spinel ZnCr2O4, on the r2SCAN+U structure by G0W0@r2SCAN+U -> calculated minimum vertical gap between the valence and conduction bands 4.27 eV
cubic Cs2NaBiCl6 (space group Fm-3m, cubic) by revTPSS -> unit-cell edge length a 10.981 Å; vs observed: a = 10.843 Å (298 K, diffraction)
cubic Co3S4 (space group Fd-3m, cubic) by B3LYP -> spin moment at the Co site 2.41 Bohr magnetons
Cs2AgBiBr6 double perovskite, on the r2SCAN+rVV10 structure by HLE17 -> calculated band gap 2.14 eV; vs observed: band gap 2.19 eV (double perovskite)
Ir3Ge7-type Mo3Sb7 by DFT-HSE06 -> spin moment at the Mo site 0.00 Bohr magnetons
orthorhombic Ba3Tb2P4S16 (space group Pbcn, orthorhombic) by r2SCANh -> volume per atom 25.4 Å³/atom; vs observed: volume 24.74 Å³/atom (293 K, diffraction)
triclinic Fe2B2O5 (space group P-1, triclinic) by vdW-DF2 -> heat of formation -2.00 eV atom⁻¹
antifluorite K2O (space group Fm-3m) by B3LYP -> calculated band gap 3.38 eV
orthorhombic Ag4V2O7 (space group Pbca, orthorhombic) by revPBE (remark: it relaxed far from the starting structure) -> heat of formation -1.27 eV atom⁻¹
orthorhombic CsTbCdSe3 (space group Cmcm, orthorhombic) by revTPSS -> unit-cell edge length a 4.268 Å, cell parameter along the b axis 16.191 Å, lattice parameter c 11.073 Å; vs observed: a = 4.261, b = 15.832, c = 11.11 Å (153 K, diffraction, on the paper's own axes)
C15 ZrFe2 (space group Fd-3m, cubic) by revPBE -> heat of formation -0.29 eV atom⁻¹; vs observed: formation enthalpy -75 kJ/mol (give or take 0.021, at 298 K, from a review of thermodynamic studies)
B2 YRh (space group Pm-3m, cubic) by r2SCAN+D3 -> net magnetic moment μ 0.00 Bohr magnetons per atom